Crystal & Space group & Functional & Volume [A^3/atom] & measured \\
\hline
yttrium orthoaluminate & R-3c, No. 167 & MACE-MPA-0 (machine-learned potential) & 10.4 & YAlO3 (P63/mmc): volume 12.34 Å³/atom (diffraction) \\
W$_{2}$NbTaS$_{5}$O$_{3}$ & Cm, No. 8 & PET-MAD-S 1.6 (machine-learned potential) & 16.0 & - \\
AlGaZnO4 & Imma & r²SCAN+rVV10 & 9.8 & - \\
KCs & Pm-3m, No. 221 & DFT-r2SCAN & 98.1 & - \\
AlBN2 & Pmc21 & PET-OMat-S (machine-learned potential) & 8.2 & - \\
pyrite iron diselenide & - & PET-OMat-S (machine-learned potential) & 16.0 & FeSe2 (Pnnm): volume 16.51 Å³/atom (148 K, diffraction) \\
paraguanajuatite (bismuth(III) selenide) & - & r²SCAN+D3(BJ) & 29.0 & volume 28.38 Å³/atom (diffraction) \\
Cd$_{5}$ZnS$_{6}$ & P31m, No. 157 & SevenNet-0 (machine-learned potential) & 25.2 & - \\
GaIn$_{2}$As$_{2}$Sb & P3m1, No. 156 & PET-OMat-S (machine-learned potential) & 29.9 & - \\
TiSnSrBaO$_{6}$ & Pmm2, No. 25 & SevenNet-l3i5 (machine-learned potential) & 13.6 & - \\
WMo & Cmmm & EAM (force field) & 15.8 & - \\
hexagonal lanthanum chloride & P6$_{3}$/m, No. 176 & DFT-r2SCAN & 26.8 & - \\
Fe$_{8}$W$_{2}$MoTi & P3m1, No. 156 & PET-OMat-S (machine-learned potential) & 12.2 & - \\
Pd$_{3}$CoV$_{3}$TiSi$_{4}$ & Pm, No. 6 & DFT-PBEsol & 13.3 & - \\
VTaCN & Cm, No. 8 & DFT-r2SCAN & 10.0 & - \\
Sn$_{3}$SiO$_{8}$ & Cmmm, No. 65 & rigid-ion Morse (force field) & 11.0 & - \\
IrFe2Ni & P4/mmm & DFT-PBEsol & 12.0 & - \\
Ni3Sn2Sb2 & C2/m & DFT-PBE & 18.6 & - \\
TiTaO4 & I41md & DFT-PBEsol & 11.1 & - \\
Ag$_{3}$InO$_{2}$ & R-3m, No. 166 & DFT-PBE & 20.1 & - \\
Sc$_{4}$Y$_{3}$N$_{7}$ & C2/m, No. 12 & DFT-PBE & 12.9 & - \\
GaInP$_{2}$ & Pmn2$_{1}$, No. 31 & GFN1-xTB (tight binding) & 24.0 & - \\
Hf2Ti2NbN5 & Imm2 & DFT-PBEsol & 10.5 & - \\
CaMgRh4O8 & F-43m & DFT-PBEsol & 11.9 & - \\
PtK$_{2}$C$_{2}$ & P-3m1, No. 164 & r²SCAN+rVV10 & 23.2 & - \\
Hg4SeTeS2 & Pmm2 & DFT-PBEsol & 28.5 & - \\
MoW$_{5}$ & Cmmm, No. 65 & DFT-r2SCAN & 15.9 & - \\
Mo$_{4}$V & Fmmm, No. 69 & DFT-PBE & 15.3 & - \\
RuNi & R-3m, No. 166 & MACE-MPA-0 (machine-learned potential) & 12.6 & - \\
In3Al3Sb2P2As2 & Cm & DFT-PBEsol & 26.2 & - \\
Sc$_{3}$Li & Pm-3m, No. 221 & DFT-PBE & 23.5 & - \\
SnSb$_{2}$Te$_{4}$ & R-3m, No. 166 & DFT (LDA) & 31.2 & volume 31.94 Å³/atom (diffraction) \\